Simulation summary

According to HSE, alpha-SeSn (+1.5% strain along the [100] axis, no transverse cell relaxation) (remark: doubtful: the k-points may have missed a band edge, or a crossing of bands) has a calculated VBM–CBM gap of 0.97 eV. Measurements on unstrained SeSn (orthorhombic GeS type, Pnma) find a band gap of 0.9 eV.
At the PBE+U level, hexagonal CaGd3Pt2Si6 in P6/mmm, no. 191 shows a formation enthalpy of 0.05 eV per atom.
According to DFT-LDA, orthorhombic B2N3Sb in Fmm2, no. 42 has a mean atomic volume of 10.9 Å3/atom.
At the GGA-PBE level, a sheet of BiSb5Te9 (uniaxial Δa/a0 = +1%, with a the shortest lattice vector) shows an average electron effective mass of 0.09 m₀.
At the PBE+D3(BJ) level, monoclinic BrCl3Mg2 in Cm, no. 8 shows a mean atomic volume of 23.3 Å3/atom.
According to GGA-PBEsol, trigonal OSn3 in P312, no. 149 has a D_calc of 6.925 g/cc, a mean nearest-neighbour distance of 2.490 Å, a length of lattice vector a of 6.142 Å, a cell parameter along the c axis of 16.39 Å and an average Sn-site bond length (2 nearest neighbors) of 2.591 Å.
At the GFN1-xTB (tight binding) level, trigonal Ge2Si in P3m1, no. 156 (remark: doubtful: the gap is so narrow that the bands may be inverted) shows a directional harmonic mean hole mass ⟨1/mh*⟩⁻¹ of 0.108 m₀.
At the GGA-PBEsol level, rhombohedral CInNbS in R3m, no. 160 shows a calculated Eg^dir of 0.705 eV.
According to GW (G0W0@PBE), rhombohedral In2SSe in R3m, no. 160 has a calculated VBM–CBM gap of 1.17 eV.
At the PET-MAD-S 1.6 (machine-learned potential) level, monoclinic Sb2Sc2SeTe5 in Pm, no. 6 shows a polycrystalline shear modulus in the Voigt-Reuss-Hill approximation of 19.23 GPa, a modulus of elasticity (Hill average) of 46.87 GPa, a polycrystalline Poisson's ratio ν (Hill average) of 0.218, a longitudinal sound velocity vl (polycrystalline) of 3.081 km/s, a polycrystalline transverse sound velocity of 1.849 km/s and an elastic Debye temperature θD of 193.8 K.
At the PET-OMAD-S (machine-learned potential) level, orthorhombic BrCsI5RbSi in Imm2, no. 44 shows a mean atomic volume of 38.2 Å3/atom.
At the PET-MAD-S 1.6 (machine-learned potential) level, trigonal MoN2Ti in P-3m1, no. 164 shows a bulk modulus K of 282 GPa.
According to LDA (VWN), tetragonal MnSn2 in I4/mcm, no. 140 (-2.25% biaxial strain in (100), no Poisson relaxation) has an average DOS within approximately ±0.2 eV of the Fermi level of 0.607 states/eV per atom, a spin polarization around the Fermi energy of -28.38 % and a largest local magnetic moment (spin contribution) of 1.906 μB. Experimentally, unstrained MnSn2 (tetragonal, I4/mcm) has an ordered moment of 2.3 μB (for Mn, neutron diffraction).
According to GGA-PBE, monoclinic GeIr2Si in P21, no. 4 ((001) in-plane biaxial strain of -1.5%) has a mean atomic volume of 14.1 Å3/atom.
According to HSE, tetragonal LaLuMgO4 in I4mm, no. 107 has a calculated Eg^dir of 4.490 eV.
At the optB88-vdW level, Mo2SeTe3 in P3m1 shows a mean atomic volume of 25.7 Å3/atom.
According to LAK, VCo2NiSi2 in P21/m (+1% uniaxial strain along [001]) has a calculated VBM–CBM gap of 0.00 eV.
According to GGA-PBEsol, tetragonal CHf2N3Nb2 in I4/mmm, no. 139 (under 10 GPa pressure) has an average DOS within approximately ±0.2 eV of the Fermi level of 0.349 states/eV per atom.
According to rev-vdW-DF2, 3R-S2W in R3m, no. 160 ((10-10) in-plane biaxial strain of -2%) has a strain energy per atom of 7.569 meV per atom and an average in-plane normal stress (+ tensile, − compressive) of -3.427 GPa.
According to GGA-PBEsol, a sheet of HfS3SeSn (uniaxial Δa/a0 = +1%, with a the shortest lattice vector) has an in-plane lateral strain of -0.273 %.
At the r²SCAN level, Ba3HfTi2O9 in Amm2 (+2.4% uniaxial strain along [001], other dimensions held) shows a calculated VBM–CBM gap of 3.08 eV.
According to GGA-PBE, rhombohedral BiO6Sc2Ti in R3, no. 146 has a magnetic moment per atom of 0.10 μB/atom.
At the GGA-PBEsol level, monoclinic H8Li3N4Na in C2, no. 5 (under 3 GPa pressure) shows an average electron effective mass of 0.52 m₀.
According to MACE-MPA-0 (machine-learned potential), HfTi3Ge2Si6 in P2 (+1.5% biaxial strain in the (001) plane) has a strain energy per atom of 6.074 meV per atom and an average in-plane normal stress (+ tensile, − compressive) of 4.140 GPa.